DFT results

Pt-Ni-Al compound Pt₂NiAl₃ (P-4m2), at 8 gigapascals by EAM (force field) -> volume per atom 15.4 A^3/atom
ordered Zn₀.₅Cd₁.₅TaPd₉ (I4mm) by PBEsol -> volume per atom 15.1 A^3/atom
Pd-In compound Pd₂In₃ (P-3m1), +2.4% isotropic strain within the (0001) plane by r2SCAN -> volume per atom 20.7 A^3/atom
V-W compound V₅W₂ (R-3m) by HSE06 -> volume per atom 13.8 A^3/atom
yttrium chromium aluminum oxide (Y₂CrAlO₆) (P4/mmm) by r2SCAN+rVV10 (remark: not the ground state) -> volume per atom 10.4 A^3/atom
Mo-W-Al compound Mo₅W₄Al (P4/mmm) by HSE06 -> volume per atom 15.5 A^3/atom
Ag2Au3In (C2) by PBEsol -> volume per atom 17.5 A^3/atom
ordered EuS₀.₅Te₀.₅ (P4/mmm), +2% uniaxial deformation along [100] by SevenNet-l3i5 (machine-learned potential) -> volume per atom 31.1 A^3/atom
Cl₅La₂Na₂Sb (I4/mmm) by rev-vdW-DF2 -> volume per atom 33.8 A^3/atom
Mo-W-Pt-Cu compound Mo₂WPt₆Cu₃ (Cmmm), -1% isotropic strain within the (001) plane by r2SCAN -> volume per atom 14.2 A^3/atom
barium manganese iron oxide (Ba₃Mn₂FeO₉) (P3m1) by r2SCAN -> volume per atom 12.2 A^3/atom
Ta-Pt-Ni compound TaPtNi₂ (P4/mmm) by r2SCAN+rVV10 -> volume per atom 13.2 A^3/atom
ordered Ca₀.₅Sr₀.₅TiO₃ (P4/mmm) by rigid-ion Morse (force field) -> volume per atom 11.7 A^3/atom
fct CoPt by PBEsol -> volume per atom 12.9 A^3/atom; vs observed: volume = 13.34 Å³/atom (diffraction)
bcc Pd by PBEsol -> volume per atom 14.7 A^3/atom; vs observed: Pd (Fm-3m): volume = 14.75 Å³/atom (diffraction)
yttrium vanadium iridium antimonide (YVIr₂Sb₂) (Pmn2₁) by r2SCAN -> volume per atom 20.8 A^3/atom